formula	space group	case	experimental value	functional	remark	result
N	P63/mmc	+2% biaxial strain in the (0001) plane, other dimensions held	N2 (Pa-3): optical gap 8.5 eV (film, 6 K, VUV absorption)	PBEsol+D3	-	calculated smallest direct gap 7.152 eV
CsIBr	Cm	-	-	HISS	-	calculated smallest direct gap 2.358 eV
Na2InH5	P4/mmm	-	-	r2SCAN0	-	calculated smallest direct gap 2.653 eV
Ba2Bi2O7	C2/m	-3.6% equibiaxial strain in (010), other strain components zero	-	HSE06	-	calculated smallest direct gap 3.010 eV
N3Cl	Cmc21	at 1 GPa	-	DD-r2SCANH	-	calculated smallest direct gap 5.559 eV
rock-salt germanium(II) telluride	-	-	-	TASK	doubtful: the gap is so narrow that the bands may be crossed or inverted	calculated smallest direct gap 0.123 eV
C3H6N8	P-1	pressure: 1 GPa	-	HSE06+D3(BJ)	doubtful: the cell isn't fully relaxed	calculated smallest direct gap 5.311 eV
NaNCO	Cmcm	pressure: 8 GPa	-	rev-vdW-DF2	-	calculated smallest direct gap 4.623 eV
MgBe7S5Se3	P3m1	-	-	DD-r2SCANH	-	calculated smallest direct gap 5.101 eV; median of the optical transition energies 8.733 eV
GeCl3	R-3	-	-	HSE06+D3	-	calculated smallest direct gap 4.885 eV
RuN3O3Br	P63mc	-	-	HISS	-	calculated smallest direct gap 2.570 eV
NiPbH6	R-3m	-	-	HSE06	-	calculated smallest direct gap 3.215 eV
C14H24Sn2	C2/m	-	-	optB88-vdW	-	calculated smallest direct gap 4.503 eV
rock-salt rubidium fluoride	Fm-3m	[110] axis strained uniaxially by -2%	unstrained RbF (Fm-3m): band gap 10.3 eV	HSEsol	-	calculated smallest direct gap 7.785 eV
cubic perovskite caesium cadmium fluoride	-	-	-	GW (G0W0@r2SCAN)	-	calculated smallest direct gap 7.659 eV; median of the optical transition energies 16.34 eV
C15Bi2O15W3	P-1	pressure: 2 GPa	-	HSE06	-	calculated smallest direct gap 2.696 eV
Sb4TeSe3Cl4	P3m1	-0.8% (0001) biaxial strain	-	DD-RSH-CAM	-	calculated smallest direct gap 1.849 eV
orthorhombic caesium lead bromide	-	-	-	HSE06	-	calculated smallest direct gap 3.868 eV; median of the optical transition energies 6.947 eV
2H-tungsten(IV) telluride	-	[11-20] axis strained uniaxially by -1.5%	-	HSE06	-	calculated smallest direct gap 1.497 eV; median of the optical transition energies 4.174 eV
BeAg2GeTe3S	P1	cell parameters taken from BeAg2SnTe3S	-	HSE06	-	calculated smallest direct gap 1.358 eV; median of the optical transition energies 4.735 eV
TlAlF6	R-3	-	-	r2SCAN	-	calculated smallest direct gap 4.088 eV
CaNaAuGeS4	C2	-	-	HSE06	-	calculated smallest direct gap 2.643 eV; reciprocal of the direction-averaged inverse hole effective mass 0.840 m_0
SiNH6F	R3m	pressure: 2 GPa	-	PBEsol+D3	-	calculated smallest direct gap 4.677 eV
BaHfV2O8	P-3m1	-	-	DD-r2SCANH	-	calculated smallest direct gap 5.721 eV
CaMgOS	P63mc	-	-	LDA	-	calculated smallest direct gap 3.318 eV
Ag2SnSe2Te	Cmc21	pressure: 1 GPa	-	HSE06	-	calculated smallest direct gap 0.867 eV
zinc dioxide (ZnO2)	Pa-3	[110] axis strained uniaxially by +3%	-	TASK	-	calculated smallest direct gap 3.497 eV
Mg3Pb3Se2Te4	P3m1	cell parameters taken from Mg3Cd3Se2Te4	-	HSE12s	-	calculated smallest direct gap 1.074 eV
Sr2LuBiO6	C2/m	-	-	revTPSS	-	calculated smallest direct gap 2.305 eV
C2H2N2S	Pnma	pressure: 2 GPa	-	HSE06+D3(BJ)	-	calculated smallest direct gap 3.237 eV
MgLa2SnO6	R-3	-	-	evGW0@r2SCAN	-	calculated smallest direct gap 7.161 eV
germanium disulphide (GeS2)	I-42d	-	-	DD-RSH-CAM	-	calculated smallest direct gap 4.556 eV